r2SCAN meta-GGA gives SrI2 in Pnma a density of 4.30 g/cm³, a formation energy ΔE_cp relative to the most competing phases of -693 meV/atom and a cohesive energy per atom of 3.39 eV atom⁻¹. Experiment gives SrI2 (Pbca) a density of 4.41 g/cm³ and a cohesive energy of 225.5 kcal/mol (experimental atomization energy per formula unit).

the RPA on the spins' coupling (on r²SCAN+U's orbitals) predicts that Fe9 O10 in No. 2 has an E_AFM − E_FM (RPA) of -39 meV per magnetic atom.

r2SCAN meta-GGA predicts that Mg17Al12 in I-43m has a net magnetic moment μ of 0.0 μB/atom.

r2SCAN meta-GGA predicts that Cu3 S2 Se2 V1 in No. 35 has a K_0 of 43 GPa.

HSE06 hybrid DFT gives MgGa2GeN4 in I-42m a calculated bandgap energy of 3.4 eV.

r2SCAN meta-GGA predicts that As1 Ni1 Rh1 in No. 129 has a net magnetic moment μ of 0.0 μB/atom.

r2SCAN meta-GGA gives K2Ni3F8 in C2/m (remark: the magnetic order is undecided) a net magnetic moment μ of 0.5 μB/atom.

r2SCAN meta-GGA predicts that L12 MnPd3 has a formation energy from the elements of -0.4 eV atom⁻¹.

r²SCAN+U gives mullite-type Bi2Fe4O9 a net magnetic moment μ of 0.0 μB/atom.

r²SCAN+U predicts that Al1 Ce2 O6 V1 in No. 14 has an energy by which the lowest altermagnetic ordering is favored over its best non-AM competitor of -4.0 meV per magnetic atom.

HSE06 hybrid DFT gives Ba2 Ce1 Mn1 O5 in No. 62 a calculated bandgap energy of 2.8 eV.

r2SCAN meta-GGA gives the (110) surface of Gd3AlO6 in Cmc21 a specific surface energy of 1.1 J/m2.

r²SCAN+rVV10 predicts that Cd2 P4 Si1 Sn1 in No. 82 has a formation energy from the elements of -0.2 eV atom⁻¹.

r²SCAN+DMFT at 600 K with a fixed double counting, paramagnetic predicts that TaCoNi2 in Amm2 has a paramagnetic DMFT band gap of 0.0 eV, a DFT+DMFT mass enhancement factor of 1.25, a DMFT-calculated electronic heat capacity coefficient per f.u. of 3.5 mJ/(mol K²), a largest DMFT instantaneous local moment m_inst along the spin quantisation axis of 1.39 μ_B and a largest long-time local moment (z component, paramagnetic DMFT) of 0.08 μ_B.

HSE06+D3 predicts that As2 Cu1 Ga3 Te2 in No. 115 has a V/N of 24 A^3/atom.

r2SCAN meta-GGA gives Cl6 Cs2 Li1 Sb1 in No. 225 a K_0 of 23 GPa.

r2SCAN meta-GGA predicts that Mo1 Sc1 Si1 in No. 189 has a shear modulus G of 78 GPa and a modulus of elasticity of 198 GPa.

r2SCAN meta-GGA gives Cu8 Mn1 in No. 139 a net magnetic moment μ of 0.0 μB/atom.

r2SCAN meta-GGA gives Fe2 Ga1 Mn1(100) in No. 71 a specific surface energy of 1.8 J/m2.

r2SCAN meta-GGA predicts that the (21-31) surface of La2PtGe3 in P6/mmm has a specific surface energy of 1.1 J/m2.

r2SCAN meta-GGA gives L12 PtCu3 a formation energy from the elements of -0.2 eV atom⁻¹. In experiments on it, the formation enthalpy is -43.2 kJ/mol.

r2SCAN meta-GGA gives Na3 Sn1 in No. 139 a V/N of 28 A^3/atom.

r²SCAN+U predicts that Rb2CrSe3 in Cmcm has a formation energy from the elements of -0.9 eV atom⁻¹.

r²SCANh predicts that BiInO4 in Cmmm has a V/N of 13 A^3/atom.

r²SCAN+rVV10 predicts that Te3 Ti1(001) in No. 11 has a work function φ of 4.8 eV.

r2SCAN meta-GGA gives Co7 Mn1 in No. 229 a formation energy from the elements of -0.1 eV atom⁻¹.

r2SCAN meta-GGA gives Co2 K1 Se2 in No. 139 a formation energy from the elements of -0.6 eV atom⁻¹.

r2SCAN meta-GGA gives B1 Pd2 Sc1(11-20) in No. 180 a work function φ of 4.1 eV.

r²SCAN+rVV10 gives Bi2 O5 S1 in No. 1 a net magnetic moment μ of 0.0 μB/atom.

r2SCAN meta-GGA gives HfCoGe2 in Pbam a density of 10.52 g/cm³, a formation energy ΔE_cp relative to the most competing phases of 37 meV/atom, a cohesive energy per atom of 5.15 eV atom⁻¹ and a DOS(E_F) of 0.45 per eV per atom.

HSE06 hybrid DFT gives Cl1 Li3 Se3 Te1 in No. 160 a calculated E_g (direct) of 2.75 eV.

r2SCAN meta-GGA gives Al2IrO6 in P42/mnm a V/N of 9 A^3/atom.